Computed values

MgCdHgSe3 (P-4m2, #115) was studied in TASK, where its harmonic mean of the directional hole effective masses equals 0.447 m_e.

BaLaAgS3 (Cmcm, #63) was studied in SevenNet-l3i5 (machine-learned potential), where its volume equals 27 Å³/atom.

Within r2SCAN meta-GGA, In3Li (Pm-3m, #221) is found to have an E_f of -0.2 eV/atom.

K2Pb2S3 (C2/m) was studied in r2SCAN meta-GGA (remark: without LO-TO splitting), where its maximum zone-center phonon frequency (no LO-TO splitting) equals 260 1/cm.

Within PET-OMat-S (machine-learned potential), In2Al3Sb5 (R3m, #160) is found to have a κl,avg (300 K) of 11.04 W m⁻¹ K⁻¹, a phonon thermal conductivity perpendicular to the c-axis at 300 K of 12.61 W m⁻¹ K⁻¹, a c-axis phonon thermal conductivity κph at T = 300 K of 7.895 W m⁻¹ K⁻¹ and an average lattice thermal conductivity of the isotopically pure crystal at 300 K of 11.15 W m⁻¹ K⁻¹.

Co3AgC (Pm-3m) was studied in DFT (PBEsol), where its stiffness matrix element C44 equals 81.78 GPa, its largest atomic spin magnetic moment equals 0.763 μB, its VRH Poisson's ratio equals 0.317, its aggregate compressional wave velocity VP equals 6.280 km/s, its transverse acoustic velocity vT in polycrystalline form equals 3.250 km/s and its elastic-constant Debye temperature TD equals 492.5 K.

Ba2ZrGeO6 (Fm-3m, #225) was studied in DFT-LDA, where its volume equals 13 Å³/atom.

Within HSE06 hybrid DFT, rubidium iodate (RbIO3) (R3m, #160) (remark: doubtful: two programs disagree under PBEsol) is found to have a theoretical bandgap energy of 4.3 eV. In the lab, it shows a band gap of 4.0 eV (powder).

SrCaNI (P-3m1, #164) was studied in HSE06 hybrid DFT, where its theoretical bandgap energy equals 3.0 eV.

Ti2FeZn3 (R-3m) was studied in DFT (PBEsol) (remark: doubtful), where its D_calc equals 6.956 g/cc, its nearest-neighbor distance averaged over all atoms equals 2.576 Å, its lattice parameter along the a axis equals 4.868 Å, its lattice parameter c equals 12.13 Å and its mean distance between the titanium site and the 16 closest atoms equals 2.903 Å.

Within DFT (PBEsol), Rb2Li2SnO4 (C2/m, #12) is found to have a theoretical bandgap energy of 2.6 eV.

Within HSE06 hybrid DFT, Sr2MgN6C6O6 (R-3, #148) is found to have a volume of 11 Å³/atom.

Within BEEF-vdW, Li2ZnSnTe4 (I-42m, #121) is found to have an E_f of -0.6 eV/atom.

Ti4SeS (P-6m2, #187) was studied in PBEsol+SOC (remark: doubtful: the average over energy may be far from the value at the Fermi level itself, and can even change the other way), where its electronic density of states near the Fermi level (within about 0.2 eV) equals 0.664 states/eV per atom.

Within DFT (PBEsol), CsLuS2 (R-3m, #166) is found to have a D_calc of 5.779 g/cc, a nearest-neighbor distance averaged over all atoms of 2.870 Å, a lattice parameter along the a axis of 3.951 Å and a mean distance between the lutetium site and the 6 closest atoms of 2.693 Å. When it is measured, a = 3.98, c = 23.91 Å.

Within PBEsol+D3(BJ), Ca2MgSe3 (P-3m1, #164) is found to have a volume of 23 Å³/atom.

Within PET-OMAD-S (machine-learned potential), Sc4PbGe3 (Cm, #8) is found to have a bulk modulus K of 86 GPa.

Within DFT (PBEsol), MgTiIrIn (F-43m, #216) is found to have a min. optical phonon freq. at Γ (imag. as negative) of 141.7 1/cm and a ne − no of 0.000.

Within DFT-LDA, V3Ta2NbC6 (P-3m1, #164) is found to have an electronic density of states near the Fermi level (within about 0.4 eV) of 0.442 states/eV per atom.

Within HSE06+D3(BJ), LaSbS2F2 (Pmn21) is found to have a theoretical bandgap energy of 2.6 eV.

Within DFT (PBEsol), Hf2SeS (Imma, #74) is found to have a bulk modulus K of 121 GPa.

In2Ga2SSe3 (Pm, #6) was studied in r²SCAN+D4, where its theoretical bandgap energy equals 1.1 eV.

Lu2ZrN3 (P-3m1, #164) was studied in r2SCAN meta-GGA, where its electronic density of states near the Fermi level (within about 0.4 eV) equals 0.171 states/eV per atom and its max. Γ phonon freq. (computed cell) equals 580.8 1/cm.

Within vdW-DF-cx, MnPtBr6 (R-3, #148) (remark: not the ground state) is found to have a largest atomic spin magnetic moment of 4.233 μB.